Relaxed structures from a DFT study of In on La's site in LaAlO3 (R-3c)

They can include metastable forms and reference structures, such as a clean host or a free molecule. Learned potentials proposed many of the starting structures, and made any amorphous part.

A periodic cell (Al16InLa15O48), relaxed in r2SCAN with forces of up to 0.11 eV/Å left:
80
Lattice="-5.3688 3.0997 8.7405 -5.3688 -3.0997 -8.7405 0 -6.1993 8.7405" pbc="T T T"
In -5.496 -3.186 -5.342
Al -8.03 -1.576 -4.377
O -5.165 -4.532 -3.447
O -6.708 -2.442 -3.341
O -4.033 -2.107 -3.132
Al -5.361 -3.091 -2.195
O -6.685 -4.054 -1.195
La -5.353 -6.223 -1.061
O -4.019 -3.812 -1.073
La -8.044 -1.548 -1.11
La -2.71 -1.537 -1.123
O -5.566 -1.602 -1.006
Al -8.047 -4.66 0.005
Al -10.703 0.007 0.027
O -9.296 -0.894 0.878
O -5.08 -7.666 0.979
O -2.461 -3.023 1.032
O -3.928 -0.8 0.999
O -6.733 -5.561 1.068
O -7.805 -3.088 1.062
La -5.364 -3.098 1.083
O -4.04 -5.22 1.183
O -6.664 -0.616 1.284
O -1.148 -0.586 1.426
Al -5.334 -6.227 2.188
Al -8.105 -1.537 2.176
Al -2.663 -1.544 2.209
O -9.442 -2.523 3.092
O -4.082 -2.459 3.129
O -6.559 -7.324 3.183
O -3.954 -6.739 3.349
O -5.632 -4.674 3.312
La -8.079 -4.611 3.26
La -2.677 -4.638 3.267
O -8.598 -0.008 3.287
La -5.333 -0.014 3.295
O -1.382 -2.26 3.394
O -6.783 -2.182 3.406
O -2.913 -0.061 3.354
Al -2.733 -7.746 4.354
Al -5.379 -3.097 4.375
O -6.749 0.62 5.346
O -7.835 -6.168 5.37
La -5.367 -6.194 5.429
O -2.427 -6.176 5.442
O -3.979 -3.958 5.352
O -9.354 -3.897 5.379
O -5.143 -1.534 5.437
La -8.068 -1.551 5.464
La -2.678 -1.58 5.486
O -6.671 -3.745 5.599
O -1.281 -3.739 5.625
O -4.045 0.936 5.558
Al -8.047 -4.652 6.546
Al -2.677 -4.657 6.564
Al -5.379 -0.009 6.552
O -9.445 -5.56 7.462
O -4.074 -5.552 7.495
O -6.706 -0.932 7.544
O -6.757 -5.388 7.731
O -8.24 -3.144 7.704
La -5.376 -3.111 7.66
O -2.893 -3.132 7.685
O -4.013 -0.669 7.71
O -5.626 1.52 7.684
O -1.399 -5.378 7.801
Al -5.362 -6.191 8.743
Al -8.047 -1.544 8.737
La -8.05 -4.671 9.842
O -5.159 -4.603 9.763
O -6.722 -2.402 9.794
La -5.364 0.014 9.809
La -2.655 -4.663 9.855
O -4.039 -2.161 9.925
Al -5.362 -3.111 10.915
O -6.695 -4.096 11.907
O -3.963 -3.796 12.034
O -5.571 -1.623 12.091
Al -5.366 -0.001 13.097
La -5.359 -3.101 14.187

A periodic cell (Al16InLa15O48, charge +2), relaxed in r2SCAN with forces of up to 0.14 eV/Å left:
80
Lattice="-5.3688 3.0997 8.7405 -5.3688 -3.0997 -8.7405 0 -6.1993 8.7405" pbc="T T T"
O -3.772 -2.318 -5.567
In -5.8 -3.226 -5.335
Al -8.049 -1.553 -4.37
O -5.197 -4.453 -3.531
O -6.671 -2.317 -3.308
O -3.943 -2.069 -3.016
Al -5.338 -3.082 -2.193
O -6.697 -4.062 -1.251
La -5.352 -6.231 -1.079
O -4.042 -3.91 -1.075
La -8.048 -1.575 -1.137
La -2.68 -1.533 -1.04
O -5.535 -1.639 -0.931
Al -10.69 0.003 0.036
Al -5.362 -0.008 0.025
O -5.139 -7.646 0.926
O -9.248 -0.849 0.927
O -7.806 -3.12 0.983
O -2.525 -3.031 1.005
O -6.7 -5.493 1.054
La -5.313 -3.155 1.056
O -3.941 -0.758 1.059
O -3.978 -5.299 1.247
O -6.689 -0.61 1.345
O -1.182 -0.634 1.376
Al -8.034 -1.706 2.039
Al -5.404 -6.245 2.125
Al -2.688 -1.58 2.197
O -6.648 -7.268 3.136
O -4.09 -2.477 3.123
O -9.394 -2.4 3.094
O -4.029 -7.037 3.332
La -8.069 -4.662 3.261
La -2.625 -4.598 3.267
O -1.401 -2.367 3.341
La -5.283 -0.021 3.297
O -5.504 -4.797 3.373
O -6.808 -2.229 3.381
O -2.792 -0.119 3.417
Al -10.704 -3.068 4.347
Al -5.352 -3.12 4.38
Al -2.617 -7.663 4.533
O -7.91 -6.129 5.334
O -6.735 0.597 5.319
O -2.45 -6.096 5.388
O -3.95 -3.908 5.389
O -9.328 -3.824 5.399
O -5.184 -1.532 5.41
La -5.402 -6.189 5.519
La -8.04 -1.617 5.536
La -2.697 -1.601 5.525
O -6.647 -3.776 5.587
O -1.251 -3.72 5.622
O -4.028 0.918 5.563
Al -8.032 -4.655 6.54
Al -2.664 -4.651 6.571
Al -5.366 -0.024 6.551
O -4.065 -5.561 7.514
O -9.421 -5.545 7.476
O -6.711 -0.919 7.545
O -6.744 -5.459 7.688
O -8.159 -3.158 7.706
O -2.842 -3.165 7.718
La -5.348 -3.104 7.665
O -4.023 -0.736 7.692
O -5.559 1.497 7.699
O -1.391 -5.431 7.759
Al -8.03 -1.564 8.748
Al -2.667 -1.581 8.725
O -5.223 -4.595 9.742
La -8.017 -4.651 9.757
La -2.68 -4.656 9.816
O -6.682 -2.339 9.819
La -5.362 0.001 9.8
O -4.002 -2.194 9.941
Al -5.362 -3.121 10.922
O -6.757 -4.086 11.916
O -4.01 -3.882 12.023
O -5.475 -1.619 12.112
La -5.308 -3.062 14.218

A periodic cell (Al16InLa15O48, charge -2), relaxed in r2SCAN with forces of up to 0.23 eV/Å left:
80
Lattice="-5.3688 3.0997 8.7405 -5.3688 -3.0997 -8.7405 0 -6.1993 8.7405" pbc="T T T"
In -5.368 -3.109 -5.466
Al -8.032 -1.555 -4.38
O -5.226 -4.711 -3.199
O -6.818 -2.411 -3.2
O -4.031 -2.177 -3.201
Al -5.358 -3.099 -2.201
La -5.369 -6.207 -1.095
O -6.629 -4.003 -1.086
O -3.945 -3.755 -1.089
La -8.04 -1.553 -1.096
O -5.5 -1.556 -1.081
La -2.67 -1.553 -1.099
Al -8.05 -4.646 -0.004
Al -10.728 -0.001 0.008
O -5.224 -7.685 1.003
O -9.401 -0.912 1.016
O -1.453 -0.688 1.009
O -6.784 -5.537 1.084
O -4.102 -5.274 1.096
O -7.891 -3.099 1.09
La -5.366 -3.099 1.091
O -2.529 -3.107 1.069
O -4.102 -0.919 1.097
O -6.764 -0.647 1.074
Al -5.361 -6.211 2.188
Al -2.666 -1.551 2.188
Al -8.05 -1.543 2.187
O -6.702 -6.976 3.272
O -3.91 -6.801 3.268
La -8.036 -4.667 3.276
O -5.503 -4.646 3.28
La -2.668 -4.637 3.273
O -9.287 -2.498 3.277
O -3.958 -2.466 3.265
O -1.334 -2.335 3.271
O -6.618 -2.22 3.26
O -8.033 -0.005 3.281
La -5.376 -0.001 3.27
O -2.876 -0.008 3.28
Al -10.732 -3.095 4.362
Al -5.36 -3.103 4.37
Al -8.049 1.542 4.361
La -5.36 -6.256 5.432
O -2.517 -6.192 5.447
La -8.083 -1.528 5.427
O -5.189 -1.546 5.45
La -2.644 -1.52 5.424
O -7.902 -6.186 5.467
O -9.467 -4.015 5.458
O -4.106 -4.021 5.468
O -1.418 -3.751 5.471
O -6.79 -3.718 5.463
O -6.761 0.653 5.48
O -4.1 0.92 5.457
Al -2.679 -4.658 6.555
Al -8.046 -4.644 6.555
Al -5.351 -0.007 6.553
O -9.311 -5.559 7.634
O -3.933 -5.571 7.645
O -6.616 -5.284 7.641
O -1.258 -5.31 7.629
La -5.355 -3.104 7.644
O -6.619 -0.928 7.644
O -3.936 -0.648 7.637
O -5.497 1.537 7.644
O -8.211 -3.107 7.652
O -2.833 -3.107 7.653
Al -5.35 -6.199 8.735
Al -8.048 -1.56 8.737
O -5.186 -4.647 9.824
O -6.79 -2.474 9.835
O -4.107 -2.175 9.827
La -8.086 -4.677 9.863
La -2.64 -4.683 9.865
La -5.35 0.043 9.863
Al -5.359 -3.103 10.92
O -6.614 -3.994 12.024
O -3.956 -3.749 12.02
O -5.503 -1.57 12.024
La -5.364 -3.099 14.203

A periodic cell (Al16InLa15O48, charge -1, atomic moments summing to 0.9 μB), relaxed in r2SCAN with forces of up to 0.22 eV/Å left:
80
Lattice="-5.3688 3.0997 8.7405 -5.3688 -3.0997 -8.7405 0 -6.1993 8.7405" pbc="T T T"
In -5.401 -3.118 -5.463
Al -8.032 -1.566 -4.379
Al -2.696 -1.559 -4.383
O -5.178 -4.648 -3.294
O -6.717 -2.405 -3.313
O -3.99 -2.167 -3.138
Al -5.356 -3.101 -2.206
O -6.708 -4.018 -1.193
La -5.366 -6.205 -1.087
La -8.038 -1.557 -1.113
La -2.686 -1.546 -1.103
O -4.027 -3.795 -1.029
O -5.554 -1.589 -1.041
Al -8.048 -4.652 -0.002
Al -10.721 -0.002 0.013
O -9.318 -0.872 0.937
O -5.146 -7.69 1.005
O -6.704 -5.52 1.025
O -2.472 -3.07 1.045
O -3.969 -0.841 0.994
O -7.831 -3.08 1.063
La -5.357 -3.101 1.075
O -4.022 -5.268 1.191
O -6.657 -0.653 1.228
O -1.286 -0.659 1.227
Al -5.354 -6.217 2.187
Al -8.065 -1.544 2.187
Al -2.664 -1.548 2.193
O -9.404 -2.498 3.141
O -4.065 -2.457 3.132
O -6.705 -7.114 3.172
La -8.06 -4.653 3.268
O -5.582 -4.672 3.308
La -2.679 -4.652 3.262
O -8.268 -0.021 3.299
La -5.366 -0.008 3.287
O -2.909 -0.04 3.32
O -3.99 -6.815 3.351
O -1.399 -2.31 3.374
O -6.742 -2.24 3.381
Al -10.728 -3.097 4.36
Al -5.36 -3.103 4.371
O -7.848 -6.171 5.416
La -5.358 -6.234 5.427
O -2.457 -6.184 5.433
O -3.979 -3.965 5.352
O -9.353 -3.946 5.37
La -8.073 -1.539 5.444
O -5.141 -1.531 5.426
O -6.697 0.666 5.376
La -2.653 -1.547 5.452
O -1.298 -3.766 5.592
O -6.668 -3.749 5.593
O -4.021 0.921 5.563
Al -8.045 -4.651 6.553
Al -2.678 -4.657 6.554
Al -5.362 -0.011 6.551
O -9.43 -5.556 7.501
O -4.062 -5.556 7.501
O -6.712 -0.926 7.535
O -6.747 -5.362 7.745
O -8.248 -3.135 7.687
La -5.362 -3.109 7.653
O -2.881 -3.126 7.675
O -4.028 -0.678 7.725
O -5.574 1.517 7.676
O -1.379 -5.363 7.752
Al -5.357 -6.2 8.735
Al -8.047 -1.555 8.736
O -5.152 -4.621 9.781
O -6.701 -2.417 9.764
La -5.349 0.027 9.84
La -8.061 -4.674 9.86
La -2.651 -4.666 9.855
O -4.018 -2.177 9.932
Al -5.357 -3.107 10.915
O -6.698 -4.031 11.908
O -4.016 -3.795 12.077
O -5.561 -1.6 12.062
La -5.357 -3.101 14.188

A periodic cell (Al16InLa15O48, charge +2), relaxed in r2SCAN with forces of up to 0.13 eV/Å left:
80
Lattice="-5.3688 3.0997 8.7405 -5.3688 -3.0997 -8.7405 0 -6.1993 8.7405" pbc="T T T"
In -5.685 -3.1 -5.791
O -3.78 -2.921 -4.686
Al -8.019 -1.59 -4.38
O -4.105 -2.246 -3.372
O -6.802 -2.525 -3.266
O -5.169 -4.743 -3.145
Al -5.41 -3.178 -2.184
La -8.018 -1.589 -1.169
O -5.464 -1.53 -1.202
La -5.364 -6.203 -1.097
O -3.921 -3.68 -1.078
La -2.639 -1.534 -1.054
O -6.617 -4.001 -1.048
O -7.911 -3.121 1.04
O -5.172 -7.742 1.097
O -6.79 -5.584 1.114
O -4.094 -5.271 1.064
La -5.338 -3.132 1.062
O -2.477 -3.088 1.122
O -4.119 -0.944 1.055
O -6.858 -0.612 1.125
O -1.431 -0.599 1.06
O -9.501 -0.813 1.347
Al -8.054 -1.708 2.107
Al -5.326 -6.203 2.183
Al -2.696 -1.54 2.164
O -5.569 -4.614 3.243
O -2.845 0.003 3.235
O -6.52 -7.253 3.281
O -3.867 -6.679 3.309
La -8.066 -4.681 3.279
La -2.671 -4.6 3.262
O -9.224 -2.541 3.303
O -3.931 -2.446 3.273
O -6.673 -2.065 3.296
O -1.148 -2.027 3.263
La -5.289 -0.003 3.263
Al -2.612 -7.57 4.381
Al -10.694 -3.063 4.378
Al -5.369 -3.084 4.363
O -7.855 -6.229 5.434
La -5.38 -6.143 5.437
O -4.099 -4.02 5.441
O -1.426 -3.731 5.4
O -6.828 0.624 5.399
O -2.484 -6.196 5.511
O -9.462 -4.067 5.474
O -6.77 -3.769 5.45
La -8.048 -1.631 5.516
O -5.213 -1.561 5.46
La -2.669 -1.565 5.457
O -4.102 0.908 5.451
Al -8.03 -4.675 6.548
Al -2.66 -4.638 6.54
Al -5.361 -0.014 6.538
O -3.913 -5.544 7.646
O -6.611 -5.296 7.633
O -1.21 -5.281 7.622
O -8.19 -3.109 7.641
La -5.335 -3.086 7.633
O -2.797 -3.101 7.626
O -6.63 -0.887 7.639
O -3.935 -0.664 7.624
O -9.263 -5.615 7.668
O -5.466 1.534 7.693
Al -10.703 -6.179 8.735
Al -5.351 -6.191 8.713
Al -2.675 -1.57 8.726
Al -8.033 -1.534 8.733
La -8.046 -4.603 9.742
O -5.202 -4.657 9.813
La -2.708 -4.613 9.783
O -6.768 -2.453 9.808
O -4.09 -2.208 9.815
La -5.355 -0.04 9.831
Al -5.362 -3.11 10.897
O -6.66 -4.119 11.936
O -3.927 -3.747 12.006
O -5.539 -1.553 12.001
La -5.31 -3.083 14.21

A periodic cell (Al16InLa15O48, charge +2), relaxed in r2SCAN with forces of up to 0.12 eV/Å left:
80
Lattice="-5.3688 3.0997 8.7405 -5.3688 -3.0997 -8.7405 0 -6.1993 8.7405" pbc="T T T"
In -5.541 -3.456 -5.36
O -6.501 -2.421 -3.65
O -5.289 -4.727 -3.21
O -3.864 -2.441 -3.206
Al -5.351 -3.106 -2.242
O -5.464 -1.491 -1.254
La -5.361 -6.155 -1.183
O -6.823 -3.791 -1.215
La -2.724 -1.595 -1.162
La -8.037 -1.584 -1.098
O -4.139 -3.828 -0.935
O -6.598 -5.581 0.86
O -9.251 -0.806 0.868
O -3.895 -0.829 0.871
La -5.374 -3.04 1.064
O -6.585 -0.864 1.12
O -3.963 -5.577 1.154
O -7.976 -3.179 1.17
O -2.559 -3.119 1.156
O -1.094 -0.662 1.32
Al -5.474 -6.035 2.205
Al -8.061 -1.511 2.169
Al -2.7 -1.507 2.173
O -4.813 -7.859 2.323
O -2.835 0.106 3.136
O -6.91 -6.713 3.207
O -5.413 -4.535 3.161
O -4.135 -2.229 3.173
O -9.574 -2.128 3.194
O -8.02 0.066 3.183
La -8.103 -4.612 3.28
La -2.666 -4.601 3.253
La -5.373 -0.011 3.273
O -4.174 -7.003 3.385
O -6.841 -2.3 3.403
O -1.465 -2.23 3.447
Al -5.381 -3.089 4.343
Al -0.02 -3.117 4.373
Al -7.999 1.48 4.374
O -9.328 -3.937 5.314
O -3.951 -3.902 5.294
O -6.566 0.767 5.314
La -8.038 -1.549 5.436
O -2.695 -6.259 5.472
La -5.434 -6.18 5.493
O -6.636 -3.967 5.496
O -1.263 -3.98 5.505
O -5.322 -1.611 5.517
La -2.743 -1.551 5.467
O -3.881 0.674 5.536
O -8.025 -6.299 5.608
Al -2.709 -4.647 6.534
Al -5.364 -0.02 6.535
Al -8.067 -4.644 6.562
O -8.116 -3.035 7.537
O -2.78 -3.046 7.535
O -6.819 -0.713 7.549
O -4.123 -5.353 7.56
La -5.383 -3.091 7.621
O -5.468 1.56 7.552
O -9.539 -5.265 7.711
O -6.787 -5.381 7.757
O -4.132 -0.753 7.778
O -1.409 -5.375 7.872
Al -5.358 -6.203 8.704
Al -8.06 -1.562 8.72
Al -2.695 -1.569 8.713
Al -5.352 2.953 8.651
O -6.626 -2.36 9.676
La -7.957 -4.67 9.811
La -2.774 -4.649 9.824
La -5.355 -0.038 9.801
O -5.305 -4.711 9.903
O -3.94 -2.395 9.89
Al -5.384 -3.084 10.919
O -6.838 -3.752 11.948
O -5.448 -1.442 11.902
O -4.176 -3.814 12.183
Al -2.687 -4.639 13.063
La -5.382 -3.111 14.162

A periodic cell (Al16InLa15O48), relaxed in r2SCAN with forces of up to 0.21 eV/Å left:
80
Lattice="-5.3688 3.0997 8.7405 -5.3688 -3.0997 -8.7405 0 -6.1993 8.7405" pbc="T T T"
In -5.372 -3.109 -5.121
O -5.134 -4.603 -3.307
O -6.797 -2.533 -3.281
O -4.164 -2.127 -3.277
Al -5.366 -3.099 -2.141
La -5.358 -6.213 -1.093
O -6.605 -4.064 -1.081
O -3.926 -3.701 -1.077
La -8.071 -1.554 -1.09
O -5.58 -1.567 -1.058
La -2.676 -1.533 -1.088
Al -2.68 -4.647 0.009
Al -5.375 -0.001 0.009
O -5.164 -7.705 0.984
O -9.462 -0.958 0.999
O -1.465 -0.611 1.009
O -4.128 -5.241 1.091
O -7.848 -3.092 1.074
La -5.37 -3.101 1.108
O -2.467 -3.1 1.141
O -4.121 -0.944 1.088
O -6.825 -5.605 1.157
O -6.806 -0.579 1.164
Al -5.345 -6.251 2.181
Al -8.107 -1.545 2.182
Al -2.651 -1.509 2.181
O -3.885 -6.761 3.249
O -9.283 -2.562 3.243
O -6.468 -7.383 3.273
O -5.573 -4.687 3.308
La -2.697 -4.672 3.264
La -8.061 -4.624 3.263
O -3.908 -2.497 3.288
O -6.638 -2.147 3.298
O -1.124 -1.931 3.278
O -8.518 -0.02 3.29
La -5.342 -0.001 3.262
O -2.94 -0.004 3.27
Al -2.719 -7.746 4.352
Al -10.716 -3.075 4.351
Al -5.369 -3.103 4.381
Al -2.669 1.516 4.353
O -7.828 -6.203 5.398
O -2.498 -6.194 5.44
O -1.437 -3.669 5.421
O -6.83 0.592 5.413
La -5.359 -6.187 5.47
O -9.483 -4.02 5.452
O -4.111 -4.015 5.473
O -6.787 -3.72 5.483
La -8.047 -1.57 5.47
La -2.702 -1.56 5.471
O -5.195 -1.547 5.46
O -4.11 0.936 5.459
Al -8.049 -4.658 6.542
Al -2.68 -4.645 6.543
Al -5.377 -0.004 6.542
O -9.312 -5.604 7.58
O -3.945 -5.593 7.628
O -6.638 -5.299 7.648
O -1.242 -5.272 7.59
O -8.234 -3.108 7.65
O -6.633 -0.923 7.64
O -3.935 -0.632 7.635
O -5.562 1.545 7.603
La -5.366 -3.102 7.675
O -2.845 -3.115 7.663
Al -2.682 -1.56 8.75
Al -5.368 3.099 8.737
La -8.093 -4.668 9.831
La -2.657 -4.686 9.834
O -5.166 -4.64 9.809
O -6.809 -2.494 9.826
O -4.126 -2.145 9.831
La -5.362 0.036 9.832
Al -5.368 -3.102 10.906
O -6.621 -4.09 11.989
O -3.895 -3.707 11.992
O -5.59 -1.54 12.01
La -5.368 -3.103 14.19

A periodic cell (Al16InLa15O48), relaxed in r2SCAN with forces of up to 0.18 eV/Å left:
80
Lattice="-5.3688 3.0997 8.7405 -5.3688 -3.0997 -8.7405 0 -6.1993 8.7405" pbc="T T T"
In -5.372 -3.209 -5.724
Al -2.727 -1.571 -4.383
O -5.176 -4.608 -3.33
O -6.839 -2.454 -3.164
O -4.084 -2.106 -3.175
Al -5.361 -3.112 -2.202
La -5.344 -6.219 -1.103
O -6.605 -4.107 -1.091
O -3.935 -3.785 -1.105
La -8.036 -1.582 -1.102
La -2.701 -1.57 -1.116
O -5.543 -1.623 -0.993
Al -5.366 -0.021 -0.002
O -5.119 -7.73 1
O -7.858 -3.092 1.045
O -4.108 -5.245 1.112
La -5.361 -3.12 1.082
O -2.472 -3.068 1.058
O -9.507 -0.936 1.09
O -4.079 -0.895 1.102
O -6.81 -5.62 1.153
O -6.8 -0.59 1.17
O -1.379 -0.554 1.162
Al -5.334 -6.261 2.184
Al -8.081 -1.575 2.182
Al -2.67 -1.549 2.188
O -6.46 -7.458 3.243
O -9.291 -2.576 3.228
O -3.931 -2.556 3.231
O -1.152 -2.068 3.239
O -3.88 -6.775 3.259
O -5.595 -4.732 3.325
La -2.677 -4.687 3.275
La -8.071 -4.648 3.266
O -6.645 -2.181 3.288
O -8.519 -0.036 3.301
La -5.329 -0.026 3.281
O -2.92 -0.085 3.351
Al -10.713 -3.081 4.356
Al -5.364 -3.125 4.373
Al -2.643 1.482 4.361
O -7.84 -6.174 5.332
La -5.358 -6.252 5.447
O -2.463 -6.19 5.415
O -1.415 -3.691 5.447
O -5.157 -1.547 5.415
O -6.806 0.584 5.407
O -9.468 -3.995 5.474
O -4.095 -4.031 5.455
O -6.777 -3.704 5.499
La -8.088 -1.565 5.45
La -2.65 -1.552 5.458
O -4.12 0.958 5.479
Al -8.037 -4.675 6.533
Al -2.673 -4.666 6.534
Al -5.37 -0.027 6.532
O -9.31 -5.654 7.561
O -3.947 -5.622 7.599
O -6.64 -5.367 7.616
O -1.254 -5.315 7.619
La -5.364 -3.129 7.618
O -6.63 -0.972 7.604
O -3.936 -0.668 7.626
O -8.216 -3.167 7.697
O -2.844 -3.154 7.676
O -5.576 1.496 7.664
Al -8.043 -1.568 8.734
Al -2.675 -1.583 8.738
La -8.042 -4.662 9.819
La -2.688 -4.677 9.814
O -5.196 -4.63 9.758
O -6.787 -2.453 9.845
O -4.107 -2.164 9.836
La -5.362 -0.036 9.806
Al -5.358 -3.125 10.903
O -6.618 -4.123 11.963
O -3.883 -3.787 11.951
O -5.549 -1.598 12.047
La -5.357 -3.115 14.175
Al -5.357 -3.112 17.44

A periodic cell (Al16InLa15O48), relaxed in r2SCAN with forces of up to 0.18 eV/Å left:
80
Lattice="-5.3688 3.0997 8.7405 -5.3688 -3.0997 -8.7405 0 -6.1993 8.7405" pbc="T T T"
In -5.364 -3.139 -5.473
Al -8.02 -1.593 -4.377
O -5.143 -4.622 -3.284
O -6.816 -2.498 -3.23
O -4.118 -2.117 -3.229
Al -5.359 -3.097 -2.184
La -5.345 -6.199 -1.093
O -6.596 -4.063 -1.071
O -3.921 -3.71 -1.074
La -8.05 -1.562 -1.095
La -2.678 -1.539 -1.098
O -5.562 -1.569 -1.045
Al -8.042 -4.66 0.007
Al -5.367 0 0.007
O -5.136 -7.721 1.022
O -4.115 -5.239 1.098
O -7.854 -3.088 1.074
La -5.365 -3.105 1.095
O -2.454 -3.085 1.124
O -9.499 -0.945 1.074
O -4.11 -0.936 1.094
O -1.431 -0.57 1.08
O -6.814 -5.609 1.155
O -6.811 -0.58 1.154
Al -5.334 -6.24 2.185
Al -8.088 -1.551 2.187
Al -2.658 -1.516 2.186
O -6.458 -7.411 3.264
O -3.881 -6.756 3.264
O -5.579 -4.691 3.308
La -2.688 -4.676 3.276
La -8.055 -4.621 3.273
O -9.266 -2.556 3.263
O -3.896 -2.514 3.28
O -6.621 -2.138 3.289
O -1.11 -1.948 3.267
O -8.514 -0.011 3.293
La -5.328 -0.001 3.278
O -2.934 -0.021 3.296
Al -2.72 -7.748 4.364
Al -10.706 -3.067 4.363
Al -5.361 -3.104 4.38
O -7.823 -6.19 5.385
O -2.476 -6.189 5.446
O -1.433 -3.673 5.418
O -6.813 0.592 5.413
La -5.348 -6.218 5.463
O -9.484 -4.029 5.467
O -4.11 -4.026 5.473
O -6.791 -3.702 5.477
La -8.064 -1.556 5.467
O -5.171 -1.544 5.453
La -2.67 -1.536 5.467
O -4.113 0.954 5.468
Al -8.038 -4.657 6.542
Al -2.672 -4.645 6.543
Al -5.368 -0.005 6.542
O -9.292 -5.619 7.598
O -3.93 -5.593 7.636
O -6.623 -5.3 7.638
O -1.229 -5.265 7.607
La -5.36 -3.104 7.645
O -6.623 -0.929 7.636
O -3.927 -0.633 7.637
O -5.563 1.54 7.632
O -8.226 -3.115 7.661
O -2.834 -3.114 7.659
Al -10.728 -6.197 8.733
Al -8.04 -1.547 8.746
La -8.065 -4.651 9.823
La -2.669 -4.671 9.825
O -5.173 -4.64 9.81
O -6.794 -2.479 9.831
O -4.113 -2.158 9.827
La -5.347 0.008 9.82
Al -5.358 -3.104 10.909
O -6.614 -4.086 11.992
O -3.882 -3.715 11.988
O -5.571 -1.541 12.013
La -5.361 -3.106 14.195
